DFT results

At the MACE-MPA-0+D3(BJ) (machine-learned potential) level, HfPt3S6Se2 [P3m1] shows a bulk modulus of 46 GPa.

According to GGA-PBEsol, HgInAt4 [I-4] (remark: without LO-TO splitting) has a highest zone-center phonon frequency of 112 cm-1.

At the MACE-MPA-0 (machine-learned potential) level, LaAgZnIn [F-43m] shows a lowest optical phonon at the zone centre (negative if imaginary) of 90.69 cm⁻¹.

At the LDA+U level, ZrVBr6 [P-31m] (pressure: 4.5 GPa) shows a largest spin moment on one atom of 2.482 μB.

According to PET-OMAD-S (machine-learned potential), CsBiTe2 [R-3m] has a lowest optical phonon at the zone centre (negative if imaginary) of 44.17 cm⁻¹, a mean lattice thermal conductivity at 300 K of 1.135 W/(m K), a lattice thermal conductivity across the c axis at 300 K of 1.155 W/(m K), a lattice thermal conductivity along the c axis at 300 K of 1.094 W/(m K) and a mean lattice thermal conductivity at 300 K with a single isotope of each element of 1.137 W/(m K).

According to HSE03, Y2Rh2PbSi [Imma] has a computed band gap of 0.00 eV.

At the r2SCANh level, MgZn3O4 [P-43m] shows a computed band gap of 2.73 eV. In experiments on MgZn3O4 (alloy, P63mc), the band gap is 3.83 eV (film, optical absorption).

According to GGA-PBEsol, Hg2Zn2SeTe3 [P-4m2] has a shear modulus (Hill average) of 17.84 GPa, a Young's modulus (Hill average) of 47.68 GPa, an elastic constant C11 of 75.77 GPa, an elastic constant C12 of 28.89 GPa, an elastic constant C13 of 41.13 GPa and an elastic constant C33 of 62.27 GPa.